We ran TPSS on SnGeSi14 (space group Amm2) and found that its hole mass (harmonic mean over directions) is 0.217 m_e. We ran SCAN on Sb substituting for Sn in SnSiGe2 (space group P3m1) (1 in 9) (remark: doubtful: it includes the strain energy of another functional's geometry) and found that its substitution energy is 0.39 eV. We ran DFT-PBEsol on CuPt-ordered Ga2PAs (11-20) (film thickness 5.9 Å) and found that its ionization potential is 5.18 eV. When a free-standing 2D crystal of 2H-WSSe (3 layers thick) is calculated with HSE06@PBE (remark: doubtful), the ionization potential is 3.86 eV. When HfW (110) (space group Pm-3m) (film thickness 7.0 Å) is calculated with DFT-PBEsol, the mean distance to the nearest neighbour is 2.796 Å, the distance between the film's outermost nuclei is 4.610 Å and the shortest distance between two atoms is 2.757 Å. When IrPtRh2Ni2Al6 (space group I4mm) is calculated with DFT (LDA) (remark: doubtful: the average over energy may be far from the value at the Fermi level itself, and can even change the other way), the density of states within about 0.4 eV of the Fermi level is 0.382 states/eV per atom. When TiRuNiAl (110) (space group P4mm) (film thickness 8.6 Å) is calculated with DFT-r2SCAN (remark: doubtful: it includes the strain energy of another functional's geometry), the surface energy is 2.04 J/m². When MgSc (space group R-3m) is calculated with DFT-PBEsol, the density of states within about 0.4 eV of the Fermi level is 1.077 states/eV per atom. We ran DFT-r2SCAN on a neutral aluminum-on-phosphorus antisite defect (site 2 of 2) in Al3AsP2 (space group P3m1) (24-atom supercell, elemental reference states) (remark: doubtful) and found that its formation energy is 4.39 eV. When I substituting for Te (next to 3 Pt) in HfPt3Se4Te4 (space group P3) (1 in 12) is calculated with DFT-PBEsol, the theoretical gap between filled and empty levels is 0.000 eV. We ran DFT-PBEsol on D022 VPd3 and found that its volume is 14.1 Å³ per atom. In the lab, it shows a volume of 14.34 Å³/atom (diffraction). When a neutral missing potassium atom in KPt2Se3 (space group R-3m) (cell size N_atoms = 24) is calculated with DFT-r2SCAN, the mean outward shift of the defect site's first shell of neighbours is -0.039 Å and the largest shift of a host atom is 0.068 Å. When a (100) film of VO2 (about 11 Å thick) is calculated with DFT (LDA), the density of states within about 0.2 eV of the Fermi level is 0.645 states/eV per atom. When the (001) surface of Co3Al4 (space group C2/m) (4.5 Å film) is calculated with DFT-PBEsol, the theoretical band gap is 0.00 eV. When a neutral missing niobium atom in NbWS2Te2 (space group P-6m2) (cell size N_atoms = 24) is calculated with optB88-vdW, the density of states within about 0.4 eV of the Fermi level is 0.373 states/eV per atom. We ran DFT-PBEsol on niobium at the tantalum position in Ta3Pb (space group Pm-3n) (1 of 24 replaced) and found that its substitution energy is -0.25 eV. When Ca3Au (space group Pnma) is calculated with DFT-r2SCAN, the volume is 33.1 Å³ per atom. When Ca3Au (Pnma) is measured, the volume is 33.03 Å³/atom (diffraction). When NbS (11-20) (space group P-6m2) (film thickness 8.2 Å) is calculated with WC (remark: doubtful: it includes the strain energy of another functional's geometry), the surface energy is 1.53 J/m². When a neutral missing nitrogen atom in Ti2CN (space group R-3m) (28-atom supercell, elemental reference states) is calculated with PET-OMat-S (machine-learned potential), the formation energy is 2.67 eV. We ran DFT-HSE06 on orthorhombic perovskite SrZrO3 (100) (space group Pnma) (film thickness 11.8 Å) and found that its theoretical band gap is 5.15 eV. We ran PBE+D3(BJ) on a free-standing 2D crystal of SnSTe (space group Pm) (thickness 1 layer) and found that its density of states within about 0.2 eV of the Fermi level is 0.305 states/eV per atom. We ran WC on L10 NiFe (101) (film thickness 12.3 Å) (remark: doubtful: it includes the strain energy of another functional's geometry) and found that its surface energy is 2.47 J/m². When In2Ga2AlP5 (11-20) (space group R3m) (film thickness 4.0 Å) is calculated with DFT-r2SCAN (remark: doubtful: it includes the strain energy of another functional's geometry), the surface energy is 0.64 J/m². We ran MACE-MPA-0 (machine-learned potential) on LuInO3 (100) (space group C2/m) (film thickness 11.7 Å) and found that its surface energy is 0.93 J/m². We ran r2SCAN+rVV10 on indium at the palladium position in kotulskite (PdTe) (1 of 16 replaced) and found that its density of states within about 0.4 eV of the Fermi level is 0.511 states/eV per atom. We ran DFT-PBEsol on AuSbTe2 (space group R3m) (remark: without LO-TO splitting) and found that its highest zone-center phonon frequency is 137 cm⁻¹. We ran DFT-PBEsol on nitrogen at the oxygen position (site 2 of 4) in Mg6ZnO7 (space group R-3m) (x_N = 14.3%) (remark: doubtful: the moment doesn't fit the electron count, so bands are partly filled on this k-mesh) and found that its theoretical widest gap near the Fermi level is 1.503 eV and its theoretical gap between filled and empty levels is 0.000 eV. When ThCr2Si2-type BaRu2As2 (101) (film thickness 11.9 Å) is calculated with PET-MAD-S 1.6 (machine-learned potential), the surface energy is 1.36 J/m². We ran vdW-DF-C09 on MnNbBr6 (space group P-31m) and found that its elastic constant C44 is 9.52 GPa, its largest spin moment on one atom is 4.062 μB and its Poisson's ratio (Hill average) is 0.229. When the (100) surface of BaCdPF (space group P4/nmm) (6.6 Å film) is calculated with DFT-HSE06, the ionization potential is 4.07 eV. When the (010) surface of Pb3Se2Te (space group P21/m) (4.4 Å film) is calculated with DFT-HSE06, the electron affinity is 3.22 eV. We ran DFT-PBEsol on the (11-20) surface of Zn3STe2 (space group P3m1) (4.1 Å film) and found that its ionization potential is 5.60 eV.